First-principles data

## α-titanium in P6₃/mmc
DFT (r2SCAN) results
N(E) within ~0.2 eV of EF: 0.902 states/eV per atom
mean Fermi speed: 3.017 10⁵ m/s
direction-averaged ωp: 3.902 eV
Drude ħω_p (ab-plane component): 3.836 eV
intraband plasma energy for polarisation parallel to the c axis: 4.030 eV
direction-averaged ρλ: 12.07 10⁻¹⁶ Ω m²
measured: plasma energy = 2.52 eV (Drude fit by eye to infrared optical constants)

## AlB2-type zirconium diboride, at 10 GPa
WC results
N(E) within ~0.2 eV of EF: 0.100 states/eV per atom

## TaW₃ in Pm-3m
revPBE results
N(E) within ~0.2 eV of EF: 1.362 states/eV per atom
mean Fermi speed: 3.551 10⁵ m/s

## cubic tantalum carbide, at 10 GPa
DFT (PBEsol) results
N(E) within ~0.2 eV of EF: 0.302 states/eV per atom
mean Fermi speed: 9.839 10⁵ m/s
direction-averaged ωp: 8.445 eV
direction-averaged ρλ: 6.837 10⁻¹⁶ Ω m²
measured: TaC (Fm-3m) at ambient pressure: plasma energy = 7.9 eV (fit to optical phase data)

## Cu3Au-type Pt₃In, -0.5% biaxial strain in the (001) plane
DFT (r2SCAN) results
N(E) within ~0.2 eV of EF: 0.707 states/eV per atom
mean Fermi speed: 4.203 10⁵ m/s
direction-averaged ωp: 5.046 eV
Drude ħω_p (ab-plane component): 5.101 eV
intraband plasma energy for polarisation parallel to the c axis: 4.935 eV
direction-averaged ρλ: 9.510 10⁻¹⁶ Ω m²

## Hf₂NbCN₂ in P-3m1
DFT (PBEsol) results
N(E) within ~0.2 eV of EF: 0.311 states/eV per atom
Voigt–Reuss–Hill shear modulus: 185.9 GPa
isotropic Young's modulus in the Voigt–Reuss–Hill (VRH) scheme: 458.8 GPa
elastic stiffness coefficient c11: 523.2 GPa
elastic stiffness coefficient c12: 146.5 GPa
elastic stiffness coefficient c13: 191.0 GPa

## TiAl3-type NbGa₃, on the lattice of NbAl3
PBE+rVV10L results
N(E) within ~0.2 eV of EF: 0.163 states/eV per atom
mean Fermi speed: 3.351 10⁵ m/s

## hexagonal close-packed yttrium
DFT (r2SCAN) results
N(E) within ~0.2 eV of EF: 1.867 states/eV per atom
mean Fermi speed: 2.845 10⁵ m/s

## BaCd in Pm-3m
RPBE results
N(E) within ~0.2 eV of EF: 0.800 states/eV per atom
mean Fermi speed: 5.612 10⁵ m/s
direction-averaged ωp: 4.178 eV
direction-averaged ρλ: 17.64 10⁻¹⁶ Ω m²

## TiTaGe2 in R-3m
WC results
N(E) within ~0.2 eV of EF: 0.593 states/eV per atom
mean Fermi speed: 4.067 10⁵ m/s

## scandium trialuminide in Pm-3m, on the lattice of LiAl3
DFT (r2SCAN) results
N(E) within ~0.2 eV of EF: 0.268 states/eV per atom
mean Fermi speed: 8.725 10⁵ m/s
direction-averaged ωp: 6.076 eV
direction-averaged ρλ: 12.76 10⁻¹⁶ Ω m²

## rock-salt HfN in Fm-3m, +1% biaxial strain in the (001) plane
DFT (PBEsol) results
N(E) within ~0.2 eV of EF: 0.305 states/eV per atom
mean Fermi speed: 10.82 10⁵ m/s
direction-averaged ωp: 9.185 eV
Drude ħω_p (ab-plane component): 9.147 eV
intraband plasma energy for polarisation parallel to the c axis: 9.260 eV
direction-averaged ρλ: 6.592 10⁻¹⁶ Ω m²
measured: HfN (Fm-3m): plasma energy = 8.01 eV (film, 295 K, Drude-Lorentz fit to published optical spectra), plasma energy = 8.09 eV (film, 295 K, Drude-Lorentz fit to published optical spectra)

## AlB2-type hafnium diboride in P6/mmm
DFT (r2SCAN) results
N(E) within ~0.2 eV of EF: 0.096 states/eV per atom
direction-averaged ωp: 4.828 eV
Drude ħω_p (ab-plane component): 4.907 eV
intraband plasma energy for polarisation parallel to the c axis: 4.668 eV
direction-averaged ρλ: 21.73 10⁻¹⁶ Ω m²
(ρλ)_ab: 21.06 10⁻¹⁶ Ω m²

## Pd in Fm-3m
AM05 results
N(E) within ~0.2 eV of EF: 2.116 states/eV per atom
mean Fermi speed: 2.960 10⁵ m/s
direction-averaged ωp: 7.504 eV
direction-averaged ρλ: 4.039 10⁻¹⁶ Ω m²
measured: plasma energy = 6.5 eV (crystalline, Drude fit)

## L10 AuCu, +1.5% biaxial strain in the (001) plane
DFT (r2SCAN) results
N(E) within ~0.2 eV of EF: 0.289 states/eV per atom
mean Fermi speed: 12.09 10⁵ m/s
direction-averaged ωp: 8.998 eV
Drude ħω_p (ab-plane component): 9.171 eV
intraband plasma energy for polarisation parallel to the c axis: 8.640 eV
direction-averaged ρλ: 7.710 10⁻¹⁶ Ω m²

## Hf₂TaC₂N in P-3m1
DFT (r2SCAN) results
N(E) within ~0.2 eV of EF: 0.226 states/eV per atom
Voigt–Reuss–Hill shear modulus: 201.6 GPa
isotropic Young's modulus in the Voigt–Reuss–Hill (VRH) scheme: 488.7 GPa
elastic stiffness coefficient c11: 539.3 GPa
elastic stiffness coefficient c12: 134.0 GPa
elastic stiffness coefficient c13: 169.5 GPa

## PdSiGe in I-4m2, on the lattice of PdPtGe
DFT (PBEsol) results
N(E) within ~0.2 eV of EF: 0.390 states/eV per atom
mean Fermi speed: 6.320 10⁵ m/s
direction-averaged ωp: 5.723 eV
Drude ħω_p (ab-plane component): 5.705 eV
intraband plasma energy for polarisation parallel to the c axis: 5.758 eV
direction-averaged ρλ: 11.46 10⁻¹⁶ Ω m²

## TaVC2 in P-3m1, on the lattice of MoVC2
DFT (PBEsol) results
N(E) within ~0.2 eV of EF: 0.657 states/eV per atom
mean Fermi speed: 3.513 10⁵ m/s
direction-averaged ωp: 5.201 eV
Drude ħω_p (ab-plane component): 5.415 eV
intraband plasma energy for polarisation parallel to the c axis: 4.745 eV
direction-averaged ρλ: 7.509 10⁻¹⁶ Ω m²

## Mo2AsSb in P-6m2
DFT (r2SCAN) results
N(E) within ~0.2 eV of EF: 0.497 states/eV per atom
mean Fermi speed: 5.120 10⁵ m/s
Voigt–Reuss–Hill shear modulus: 97.49 GPa
isotropic Young's modulus in the Voigt–Reuss–Hill (VRH) scheme: 245.9 GPa
elastic stiffness coefficient c11: 243.5 GPa
elastic stiffness coefficient c12: 96.73 GPa

## D022 niobium trialuminide
PBE+SOC results
N(E) within ~0.2 eV of EF: 0.131 states/eV per atom

## β′-MgAg
LDA (VWN) results
N(E) within ~0.2 eV of EF: 0.280 states/eV per atom
mean Fermi speed: 12.74 10⁵ m/s
direction-averaged ωp: 8.533 eV
direction-averaged ρλ: 9.085 10⁻¹⁶ Ω m²

## C40 vanadium disilicide in P6₄22
DFT (PBE) results
N(E) within ~0.2 eV of EF: 0.588 states/eV per atom

## yttrium hexaboride in Pm-3m, at 2.5 GPa
DFT (PBEsol) results
N(E) within ~0.2 eV of EF: 0.119 states/eV per atom

## Ti₂TaRu₃ in P4/mmm
DFT (PBE) results
remark: doubtful
N(E) within ~0.2 eV of EF: 0.566 states/eV per atom

## A15 Mo₃Al in Pm-3n
DFT (PBE) results
N(E) within ~0.2 eV of EF: 0.425 states/eV per atom

## InAuPdCu in P3m1, on the lattice of InAuPdSn
DFT (PBEsol) results
N(E) within ~0.2 eV of EF: 0.351 states/eV per atom
mean Fermi speed: 7.530 10⁵ m/s
direction-averaged ωp: 5.777 eV
Drude ħω_p (ab-plane component): 5.833 eV
intraband plasma energy for polarisation parallel to the c axis: 5.664 eV
direction-averaged ρλ: 13.14 10⁻¹⁶ Ω m²

## cubic Ti₃Sb
DFT (PBE) results
N(E) within ~0.2 eV of EF: 1.631 states/eV per atom

## hexagonal close-packed lanthanum, -2.25% biaxial strain in the (10-10) plane
DFT (r2SCAN) results
N(E) within ~0.2 eV of EF: 1.692 states/eV per atom
direction-averaged ωp: 4.950 eV
direction-averaged ρλ: 9.723 10⁻¹⁶ Ω m²
energy relative to the unstrained structure: 6.160 meV atom⁻¹
mean biaxial stress (tension positive): -1.227 GPa

## CaPd₂P₂ in I4/mmm
DFT (PBEsol) results
N(E) within ~0.2 eV of EF: 0.361 states/eV per atom
direction-averaged ωp: 5.069 eV
Drude ħω_p (ab-plane component): 4.453 eV
intraband plasma energy for polarisation parallel to the c axis: 6.119 eV
direction-averaged ρλ: 12.99 10⁻¹⁶ Ω m²
(ρλ)_ab: 15.96 10⁻¹⁶ Ω m²

## AlVC2 in R-3m, on the lattice of AlNbC2
DFT (r2SCAN) results
N(E) within ~0.2 eV of EF: 0.251 states/eV per atom
mean Fermi speed: 4.782 10⁵ m/s
direction-averaged ωp: 3.972 eV
Drude ħω_p (ab-plane component): 3.977 eV
intraband plasma energy for polarisation parallel to the c axis: 3.960 eV
direction-averaged ρλ: 16.61 10⁻¹⁶ Ω m²

## hexagonal tungsten carbide, +2.4% uniaxial strain along [0001], other dimensions held
DFT (PBE) results
N(E) within ~0.2 eV of EF: 0.138 states/eV per atom
direction-averaged ωp: 3.024 eV
Drude ħω_p (ab-plane component): 2.792 eV
intraband plasma energy for polarisation parallel to the c axis: 3.441 eV
direction-averaged ρλ: 29.31 10⁻¹⁶ Ω m²
(ρλ)_ab: 32.18 10⁻¹⁶ Ω m²

## MgAu₂ in Fd-3m
DFT (PBEsol) results
N(E) within ~0.2 eV of EF: 0.420 states/eV per atom
direction-averaged ωp: 5.158 eV
direction-averaged ρλ: 12.88 10⁻¹⁶ Ω m²